[DFT (r2SCAN)] trigonal TiNb3CN3 in P3m1, uniaxial [11-20] strain of -1.2%: lattice constant a = 3.044 Å, lattice constant c = 10.72 Å, density = 7.393 g/cm³, mean distance to the nearest neighbour = 2.174 Å, shortest distance from Nb to its first shell of neighbours = 2.175 Å, longest distance from Nb to its first shell of neighbours = 2.299 Å
[DFT (r2SCAN)] BaCa2Sn in Cmcm, +0.8% biaxial strain in the (001) plane: lattice constant a = 5.211 Å, lattice constant b = 13.69 Å, lattice constant c = 9.024 Å, density = 3.469 g/cm³, mean distance to the nearest neighbour = 3.375 Å, shortest distance from Ca to its first shell of neighbours = 3.243 Å
[DFT (r2SCAN)] tetragonal V3Se in I-42m, uniaxial [001] strain of +4.5%: lattice constant a = 9.455 Å, lattice constant c = 4.950 Å, density = 6.959 g/cm³, mean distance to the nearest neighbour = 2.424 Å, shortest distance from Se to its first shell of neighbours = 2.461 Å, longest distance from Se to its first shell of neighbours = 2.537 Å
[DFT (r2SCAN)] Hf2IrSi2 in C2/m, at 6 GPa: lattice constant a = 9.933 Å, lattice constant b = 3.925 Å, lattice constant c = 9.289 Å, density = 12.63 g/cm³, mean distance to the nearest neighbour = 2.492 Å, shortest distance from Hf to its first shell of neighbours = 2.655 Å
[DFT (r2SCAN)] orthorhombic Ni2GeSi in Pmc21, uniaxial [100] strain of -0.8%: lattice constant a = 3.351 Å, lattice constant b = 5.725 Å, lattice constant c = 5.244 Å, density = 7.200 g/cm³, mean distance to the nearest neighbour = 2.292 Å, shortest distance from Ni to its first shell of neighbours = 2.268 Å
[r²SCAN+D3(BJ)] triclinic CH3N3O2S in P-1: lattice constant a = 5.598 Å, lattice constant b = 5.936 Å, lattice constant c = 7.413 Å, density = 1.811 g/cm³, mean distance to the nearest neighbour = 1.214 Å; vs measured: a = 5.624, b = 5.95, c = 7.633 Å (single crystal, 120 K, single-crystal X-ray diffraction, on the paper's own axes)
[DFT (r2SCAN)] Y5Ge3 in P63/mcm: lattice constant a = 8.494 Å, lattice constant c = 6.437 Å, density = 5.469 g/cm³, mean distance to the nearest neighbour = 2.956 Å, shortest distance from Ge to its first shell of neighbours = 2.919 Å, longest distance from Ge to its first shell of neighbours = 3.695 Å; vs measured: a = 8.47, c = 6.35 Å (hexagonal), density = 5.4 g/cm³ (hexagonal)
[DFT (PBEsol)] triclinic manganese hexafluorotitanate in P-1, under biaxial strain of -3% in the (010) plane (remark: doubtful): lattice constant a = 5.262 Å, lattice constant b = 5.243 Å, strain normal to the (010) plane = -1.425 %
[rev-vdW-DF2] rhombohedral dibarium nitride in R-3m: lattice constant a = 3.963 Å, lattice constant c = 22.39 Å, density = 4.722 g/cm³, mean distance to the nearest neighbour = 2.732 Å; vs measured: a = 4.029, c = 22.425 Å (293 K)
[DFT (r2SCAN)] tetragonal BaPbHfNbO6 in I-4m2: lattice constant a = 5.811 Å, lattice constant c = 8.226 Å, density = 8.511 g/cm³, mean distance to the nearest neighbour = 2.211 Å
[hybrid DFT (HSE06)] tetragonal Li10Zn4O9 in P42/nmc: lattice constant a = 9.686 Å, lattice constant c = 4.624 Å, density = 3.636 g/cm³, mean distance to the nearest neighbour = 1.922 Å, shortest distance from Zn to its first shell of neighbours = 1.974 Å, longest distance from Zn to its first shell of neighbours = 2.001 Å
[hybrid DFT (HSE06)] orthorhombic LaTaN2O in Fmmm: lattice constant a = 7.887 Å, lattice constant b = 8.003 Å, lattice constant c = 8.243 Å, density = 9.292 g/cm³, mean distance to the nearest neighbour = 2.140 Å, shortest distance from O to its first shell of neighbours = 2.032 Å
[DFT (r2SCAN)] orthorhombic Pd3S in Cmcm: lattice constant a = 7.358 Å, lattice constant b = 5.354 Å, lattice constant c = 6.406 Å, density = 9.246 g/cm³, mean distance to the nearest neighbour = 2.321 Å, shortest distance from Pd to its first shell of neighbours = 2.301 Å; vs measured: Pd3S (Ama2): density = 9.57 g/cm³ (single crystal, calculated from measured cell, X-ray)
[DFT (r2SCAN)] monoclinic Y6ScGaN8 in P2/m, under biaxial strain of -3% in the (001) plane: lattice constant a = 5.731 Å, lattice constant b = 3.270 Å, lattice constant c = 11.27 Å, density = 6.054 g/cm³, mean distance to the nearest neighbour = 2.319 Å, shortest distance from Sc to its first shell of neighbours = 2.256 Å
[DFT (r2SCAN)] LaOs2Zn2C in P4/mmm: lattice constant a = 4.106 Å, lattice constant c = 5.668 Å, density = 11.51 g/cm³, mean distance to the nearest neighbour = 2.324 Å
[hybrid DFT (HSE06)] CdZn4Se4Te in R3m, +2% biaxial strain in the (0001) plane: lattice constant a = 4.217 Å, lattice constant c = 50.69 Å, density = 5.217 g/cm³, mean distance to the nearest neighbour = 2.518 Å, shortest distance from Se to its first shell of neighbours = 2.468 Å, longest distance from Se to its first shell of neighbours = 2.638 Å
[hybrid DFT (HSE06)] Al2Se3S2 in Cm: lattice constant a = 10.43 Å, lattice constant b = 6.224 Å, lattice constant c = 7.346 Å, density = 3.464 g/cm³, mean distance to the nearest neighbour = 2.329 Å, β of the conventional cell = 134.5 °
[DFT (PBEsol)] W2Co2Ni3 in Cmmm, spins parallel: lattice constant a = 3.792 Å, lattice constant b = 17.29 Å, lattice constant c = 2.556 Å, density = 13.12 g/cm³, mean distance to the nearest neighbour = 2.414 Å
[DFT (PBEsol)] MnFe3Ni3 in R3m (remark: doubtful): lattice constant a = 2.442 Å, lattice constant c = 42.28 Å, density = 9.091 g/cm³, mean distance to the nearest neighbour = 2.431 Å
[DFT (r2SCAN)] tetragonal Sc5IrIn4 in P4/mmm, under biaxial strain of +0.5% in the (001) plane: lattice constant a = 3.228 Å, lattice constant c = 20.46 Å, density = 6.824 g/cm³, mean distance to the nearest neighbour = 3.020 Å, shortest distance from In to its first shell of neighbours = 3.112 Å, longest distance from In to its first shell of neighbours = 3.228 Å
[r²SCAN+D3(BJ)] gray As in R-3m: lattice constant a = 3.759 Å, lattice constant c = 10.54 Å, density = 5.784 g/cm³, mean distance to the nearest neighbour = 2.517 Å, shortest distance from As to its first shell of neighbours = 2.517 Å, longest distance from As to its first shell of neighbours = 2.517 Å; vs measured: a = 3.768, c = 10.574 Å (arsenic type), density = 5.73 g/cm³ (gray arsenic (α))
[DFT (r2SCAN)] monoclinic Ba3CaLa2N4 in Pm: lattice constant a = 6.605 Å, lattice constant b = 3.804 Å, lattice constant c = 10.70 Å, density = 4.959 g/cm³, mean distance to the nearest neighbour = 2.597 Å, β of the conventional cell = 101.7 °
[DFT (r2SCAN)] Nb8Au in I4/mmm, -2% biaxial strain in the (001) plane: lattice constant a = 9.544 Å, lattice constant c = 3.480 Å, density = 9.850 g/cm³, mean distance to the nearest neighbour = 2.826 Å, shortest distance from Nb to its first shell of neighbours = 2.812 Å, longest distance from Nb to its first shell of neighbours = 3.480 Å
[hybrid DFT (HSE06)] tetragonal LiLa2AgO2S2 in P-4m2: lattice constant a = 4.036 Å, lattice constant c = 8.931 Å, density = 5.579 g/cm³, mean distance to the nearest neighbour = 2.464 Å
[hybrid DFT (HSE06)] rhombohedral K4CdAs2 in R-3m: lattice constant a = 5.821 Å, lattice constant c = 27.95 Å, density = 2.543 g/cm³, mean distance to the nearest neighbour = 3.003 Å; vs measured: a = 5.797, c = 27.724 Å (diffraction structure determination)
[r²SCAN+D3(BJ)] 1T-niobium disulfide, at 1 GPa: lattice constant a = 3.357 Å, lattice constant c = 5.793 Å, density = 4.613 g/cm³, mean distance to the nearest neighbour = 2.468 Å, shortest distance from S to its first shell of neighbours = 2.468 Å, longest distance from S to its first shell of neighbours = 2.468 Å; vs measured: NbS2 (P-3m1): a = 3.42, c = 5.938 Å (film, 293 K, synchrotron powder XRD); NbS2 (rhombohedral, R3m) at ambient pressure: density = 4.4 g/cm³ (298 K)
[DFT (r2SCAN)] orthorhombic Na2CuSbS4 in Fmm2: lattice constant a = 7.732 Å, lattice constant b = 7.740 Å, lattice constant c = 12.98 Å, density = 3.075 g/cm³, mean distance to the nearest neighbour = 2.432 Å
[DFT (r2SCAN)] Nb3Ru5Ni4 in Pmmm: lattice constant a = 3.800 Å, lattice constant b = 3.831 Å, lattice constant c = 11.08 Å, density = 10.49 g/cm³, mean distance to the nearest neighbour = 2.641 Å, shortest distance from Nb to its first shell of neighbours = 2.627 Å
[DFT (r2SCAN)] monoclinic Ni2ZrTi in C2/m, at 2.5 GPa: lattice constant a = 9.650 Å, lattice constant b = 3.101 Å, lattice constant c = 7.938 Å, density = 7.170 g/cm³, mean distance to the nearest neighbour = 2.522 Å, shortest distance from Zr to its first shell of neighbours = 2.591 Å
[DFT (r2SCAN)] rhombohedral Ti5In2N3 in R-3m: lattice constant a = 3.064 Å, lattice constant c = 49.36 Å, density = 6.345 g/cm³, mean distance to the nearest neighbour = 2.267 Å
[r²SCAN+D3(BJ)] triclinic C3H6N8O6 in P-1, at 1 GPa: lattice constant a = 6.170 Å, lattice constant b = 7.268 Å, density = 1.946 g/cm³, mean distance to the nearest neighbour = 1.161 Å, shortest distance from C to its first shell of neighbours = 1.077 Å, longest distance from C to its first shell of neighbours = 1.418 Å; vs measured: C3H6N8O6 (P-1): a = 6.401, b = 7.644, c = 10.107 Å (single crystal, 298 K, single-crystal X-ray diffraction, on the paper's own axes)
[DFT (r2SCAN)] Ti5Cu6Al in Immm: lattice constant a = 4.199 Å, lattice constant b = 6.435 Å, lattice constant c = 12.47 Å, density = 6.383 g/cm³, mean distance to the nearest neighbour = 2.561 Å, shortest distance from Ti to its first shell of neighbours = 2.569 Å